At the r2SCAN level, TaIn2Se2 (R3m) shows a density of 7.73 g/cm³, an energy above competing phases of 8 meV/atom, a cohesive energy of 4.15 eV/atom and a states at Fermi level of 0.32 per eV per atom.

At the r2SCAN level, Ga2La2As (R-3m) (spin-orbit: if heavy) shows a phonon-limited resistivity at 300 K along the best direction in r2SCAN, with any correction for spin-orbit coupling of 54.95 μΩ cm, a ratio of the highest to the lowest resistivity by direction in r2SCAN, with any correction for spin-orbit coupling of 1.66, a phonon-limited resistivity at 77 K by Ziman's formula in r2SCAN, with any correction for spin-orbit coupling of 11.88 μΩ cm, a rise of the phonon-limited resistivity with temperature at 300 K in r2SCAN, with any correction for spin-orbit coupling of 0.350 % per K, a Drude lifetime of the electrons at 300 K of 10.7 fs and a plasma energy in r2SCAN of 2.68 eV.

At the PBEsol level, the (0001) surface of NiZnAl4 (R-3m) (no spin) shows a surface energy of 1.16 J/m2.

According to r²SCAN+rVV10, Sc2BeS4 (Fd-3m) has a calculated least direct gap of 0.82 eV.

According to r²SCAN+U, VMg4O5 (R-3m) has a volume of 9.4 Å³/atom.

According to r2SCAN, CrMg7S8 (I4/mmm) has a shear modulus of 55 GPa and a Young's modulus of 135 GPa.

At the HSE06 level, InNiZrLi (F-43m) shows a calculated least direct gap of 1.37 eV.

According to r2SCAN, the (10-11) surface of GaNb2C MAX phase has a surface energy of 2.25 J/m2.

At the r2SCAN level, the (3 3 1) surface of Pb2Ca6ON (Fm-3m) shows a work function of 2.81 eV.

According to r2SCAN, AlGaHgSiAs4 (I-4) has a bulk modulus of 71 GPa.

According to r2SCAN, the (011) surface of Sc2SeS2 (Immm) has a surface energy of 0.41 J/m2.

According to r2SCAN, the (101) surface of Cr4C3N (Fmm2) (no spin) has a surface energy of 3.63 J/m2.

At the AMSET without the carriers' screening of phonons (r²SCAN's bands fitted to HSE06's, with spin-orbit coupling) level, Al2NaKSb8 (Pmn21) (temperature: 600, bands: hse06, carriers: electrons, doping: 19) shows a share of polar phonons in the pure crystal's scattering of electrons at 600 K of 79 %, a rate at which polar phonons scatter electrons in the pure crystal at 600 K of 55.1 per ps, a conductivity with 10¹⁹ electrons per cm³ at 600 K by AMSET of 110 S/cm and a Seebeck coefficient with 10¹⁹ electrons per cm³ at 600 K by AMSET of -338 μV/K.

According to r²SCAN+rVV10, AgSi2P3 (Imm2) has a density of 3.70 g/cm³, an energy above competing phases of -5 meV/atom and a cohesive energy of 4.06 eV/atom.

At the r²SCAN+rVV10 level, the (11-20) surface of Sn4CdTe5 (P3m1) shows a surface energy of 0.41 J/m2.

Experimentally, Pb2OF2 (P42/nmc) has a volume of 19.02 Å³/atom (diffraction). According to HSE06, Pb2OF2 (P42/nmc) has a volume of 19.9 Å³/atom.

At the r2SCAN level, TiMgK2Si2 (P-4m2) shows a formation energy of -0.16 eV/atom.

At the r2SCAN level, the (1 1 0) surface of Sn2NiLa (Cmcm) (spin-paired calculation) shows a surface energy of 0.95 J/m2.

At the r2SCAN level, PtPS (Pbcn) shows a volume of 19.3 Å³/atom.

According to r²SCAN+rVV10, the (113) surface of Zr2Co2SnTe (P-4m2) (no spin) has a surface energy of 2.14 J/m2.

According to the Bethe-Salpeter equation for an X-ray absorption spectrum (on r²SCAN's bands), Rb4Hf2O2F10 (C2/m) has a cross-section at the first peak of the O K edge by the Bethe-Salpeter equation of 6.01 Mb.

At the r2SCAN level, Cr5Ge3 (I4/mcm) shows a density of 6.74 g/cm³, an energy above competing phases of -12 meV/atom, a cohesive energy of 3.65 eV/atom and a states at Fermi level of 0.62 per eV per atom.

According to r2SCAN, the (01-13) surface of K2F (P-3m1) has a work function of 2.35 eV.

At the r²SCAN+rVV10 level, VTaBaO6 (Pmc21) shows a density of 6.65 g/cm³, an energy above competing phases of 78 meV/atom and a cohesive energy of 6.63 eV/atom.

According to r2SCAN, Ga5KN5H (P3m1) (temperature: 300) has a lattice thermal conductivity in its best direction at 300 K by the Boltzmann equation in r2SCAN of 54.31 W/(m K), a mean lattice thermal conductivity with one isotope of each element at 300 K by the Boltzmann equation in r2SCAN of 43.13 W/(m K), a share of the heat-carrying phonons' scattering that is by four-phonon collisions at 300 K by the Boltzmann equation in r2SCAN of 7.1 %, a free path beyond which half of the heat is carried at 300 K by the Boltzmann equation in r2SCAN of 72.1 nm, a lattice thermal conductivity along a at 300 K by the Boltzmann equation in r2SCAN of 54.31 W/(m K) and a lattice thermal conductivity along b at 300 K by the Boltzmann equation in r2SCAN of 54.31 W/(m K).

At the r2SCAN level, ScBa3Ge (P4/nmm) shows a shear modulus of 12 GPa and a Young's modulus of 28 GPa.

According to HSE06+D3, Cu2BeGeTe4 (I-4) has a volume of 24.4 Å³/atom.

According to HSEsol, BaYZrN3 (C2/c) (remark: without LO-TO splitting) has a highest zone-center phonon of 739 cm-1.

At the r²SCAN+rVV10 level, LuScSbAs (R3m) shows a bulk modulus of 80 GPa.

At the r2SCAN level, Ta6Be2MgO11 (P-3m1) shows a density of 10.07 g/cm³, an energy above competing phases of 94 meV/atom and a cohesive energy of 6.95 eV/atom.

At the r2SCAN level, PtS (P42/m) shows a lattice thermal conductivity in its best direction at 300 K by the Boltzmann equation in r2SCAN of 32.77 W/(m K) and a rise in the lattice thermal conductivity in r2SCAN at 300 K with one isotope of each element of 8.1 %.

According to r2SCAN, PdCo2Te4 (Fd-3m) has a density of 7.85 g/cm³, an energy above competing phases of -3 meV/atom, a cohesive energy of 3.45 eV/atom and a states at Fermi level of 0.34 per eV per atom.